DFT results

When Os2Si3 (Pbcn, no. 60) is calculated with optB86b-vdW, the average volume per atom is 14 A^3/atom. Measurements on Os2Si3 (Pbcn) find a volume of 13.74 Å³/atom (diffraction).

When HoIr (Pm-3m, no. 221) is calculated with PBEsol, the average volume per atom is 19 A^3/atom. Measurements on HoIr (Pm-3m) find a volume of 19.36 Å³/atom (diffraction).

We ran B3LYP on Fe3Al2Si3O12 (Ia-3d) and found that its net magnetization is 0.2 μ_B/atom.

We ran revPBE+D3 on B20 CoSi (P213) and found that its a-axis lattice constant is 4.354 Å. Measurements on it find a = 4.444 Å (B20).

When cubic Laves phase YRh2 is calculated with r2SCAN+rVV10, the enthalpy of formation is -0.8 eV atom⁻¹. Measurements on it find a formation enthalpy of -196.2 kJ/mol (powder, direct synthesis calorimetry at 1473 K).

We ran r²SCAN on W18O49 (P2/m) and found that its cohesive energy is 6.52 eV atom⁻¹.

When niningerite (MgS) is calculated with AM05, the G (polycrystalline average) is 54.1 GPa, the Young's modulus (isotropic average) is 131 GPa, the ν_iso is 0.214, the elastic tensor component C11 is 149 GPa, the elastic tensor component C12 is 40.4 GPa and the elastic tensor component C13 is 40.4 GPa.

We ran r2SCAN, corrected for spin-orbit coupling on ZrI3 (Pmmn, no. 59) and found that its calculated energy band gap is 0.4 eV.

When delafossite CoPdO2 (R-3m) is calculated with rev-vdW-DF2, the incompressibility is 215 GPa. In the lab, it shows a bulk modulus of 224 GPa (3-layer polytype, powder, high-pressure XRD to 10 GPa).

When LaVI5O16 (P2_1/c, no. 14) is calculated with PBE, the a-axis lattice constant is 7.653 Å, the cell length b is 18.397 Å, the c-axis lattice parameter is 12.819 Å and the β angle is 124.30 deg.

When ZnAl2O4 spinel (Fd-3m) is calculated with AM05, the a-axis lattice constant is 8.099 Å. Experimentally, ZnAl2O4 (Fd-3m) has a = 8.12 Å (gahnite, spinel).

We ran PBE0 on η-AuSn4 (Ccce, no. 68) and found that its enthalpy of formation is 0.0 eV atom⁻¹. Measurements on AuSn4 (phase not stated) find a formation enthalpy of -9.25 kcal/mol, or -0.0802 eV/atom (298.15 K).

When double perovskite Ca3WO6 is calculated with AM05, the average volume per atom is 13 A^3/atom. Measurements on Ca3WO6 (P21/c) find a volume of 12.91 Å³/atom (diffraction).

We ran BEEF-vdW on cubic SrF2 and found that its average volume per atom is 17 A^3/atom. Experiment gives SrF2 (Fm-3m) a volume of 15.54 Å³/atom (diffraction).

We ran r2SCANh on wurtzite CdSe and found that its calculated minimum direct band gap is 1.64 eV. In experiments on CdSe (P63mc), the band gap is 1.8 eV (hexagonal).

When fluorite-type LaH2 (Fm-3m, no. 225) is calculated with optB86b-vdW, the average volume per atom is 15 A^3/atom. Experiment gives LaH2 (Fm-3m) a volume of 15.09 Å³/atom (diffraction).

We ran B3LYP on iseite (Mn2Mo3O8) (at the r2SCAN+U geometry) and found that its calculated energy band gap is 2.9 eV.

We ran r2SCAN0 on reedmergnerite (NaSi3BO8) and found that its G (polycrystalline average) is 52.7 GPa, its Young's modulus (isotropic average) is 129 GPa, its ν_iso is 0.226, its elastic tensor component C11 is 240 GPa, its elastic tensor component C12 is 13.4 GPa and its elastic tensor component C13 is 52.4 GPa.

We ran r2SCAN+D4 on hexagonal WC and found that its a-axis lattice constant is 2.907 Å and its c-axis lattice parameter is 2.831 Å. In the lab, it shows a = 2.9, c = 2.8 Å (hexagonal).

When PtPb (P63/mmc) is calculated with PET-OMATPES (a learned potential that was trained on r2SCAN), at its own relaxed structure and not DFT's, the enthalpy of formation is -0.3 eV atom⁻¹. Measurements on PtPb (P63/mmc) find a formation enthalpy of -69.39 kJ/mol (high-temperature direct synthesis calorimetry).

We ran BLYP on hexagonal La2O2S (P-3m1, no. 164) and found that its enthalpy of formation is -3.3 eV atom⁻¹. In the lab, La2O2S (P-3m1) shows a formation enthalpy of -3.573 eV/atom (powder, average of compiled experimental values).

We ran LDA on YAu3 (Pmmn, no. 59) and found that its a-axis lattice constant is 4.927 Å, its cell length b is 5.982 Å and its c-axis lattice parameter is 5.046 Å.

We ran B3LYP on benitoite-type BaTiSi3O9 and found that its average volume per atom is 14 A^3/atom. Measurements on BaTiSi3O9 (P-6c2) find a volume of 13.31 Å³/atom (diffraction).

When beryllonite (NaBePO4) is calculated with HSEsol, the enthalpy of formation is -2.6 eV atom⁻¹.